Fe4Ni5Pt4 (I4/m) by HSE06 => theoretical band-gap energy 0.00 eV
CrNb2Te2Se4 (P1) by HSE06 => theoretical band-gap energy 0.00 eV
AgHgSe (C2/m, No. 12) by HSE06 => theoretical band-gap energy 1.17 eV
VS3 (P21/m, No. 11) by HSE06 => theoretical band-gap energy 0.00 eV
Rb4ScSbCl12 (P4/mmm, No. 123) by HSE06 => theoretical band-gap energy 2.16 eV
Na3B5O8S (P21/c) by r²SCAN => theoretical band-gap energy 4.49 eV
Au4Al3 (I4/mmm, No. 139) by r²SCAN => theoretical band-gap energy 0.00 eV
CsHgGa2I8 (P-3, No. 147) by r²SCAN+rVV10 => theoretical band-gap energy 0.17 eV
SrNdCuS3 (Pnma) by HSE06 (remark: 4f levels left out) => theoretical band-gap energy 2.11 eV [measured: band gap 1.94 eV (powder, diffuse reflectance)]
C10H22O4 (P21/c) by HSE06 => theoretical band-gap energy 7.44 eV
Rb2RuO2F4 (C2/m, No. 12) by HSE06 => theoretical band-gap energy 3.12 eV
CaZn2Cl6 (C2/m, No. 12) by HSE06 => theoretical band-gap energy 5.58 eV
Pt2IrO6 (C2/m, No. 12) by r²SCAN+rVV10 => theoretical band-gap energy 0.39 eV
SnSe2 (Fd-3m, No. 227) by HSE06 => theoretical band-gap energy 0.93 eV [measured: SnSe2 (CdI2 type (C6), P-3m1): band gap 1.0 eV (indirect)]
K2CaAs2O7 (P21/c) by HSE06 => theoretical band-gap energy 5.76 eV
Rb2MnFeCl6 (Immm, No. 71) by r²SCAN+U+rVV10 => theoretical band-gap energy 2.89 eV
Be3Mn4Si3O12Se (P-43n, No. 218) by r²SCAN+U => theoretical band-gap energy 3.75 eV
Y2FeGa3 (P63/mmc, No. 194) by r²SCAN => theoretical band-gap energy 0.00 eV
K2Mn3Te4 (Ibam, No. 72) by r²SCAN+rVV10 => theoretical band-gap energy 1.83 eV
Sr2Ca3Bi4 (P21/c, No. 14) by HSE06 => theoretical band-gap energy 0.22 eV
ScMgNiZn (F-43m, No. 216) by r²SCAN => theoretical band-gap energy 0.00 eV
NiBrCl2 (P-1, No. 2) by HSE06 => theoretical band-gap energy 2.29 eV
BaGa(PO4)2 (P-3, No. 147) by HSE06 => theoretical band-gap energy 0.00 eV
CsCeSnS4 (P21/m, No. 11) by HSE06 => theoretical band-gap energy 3.11 eV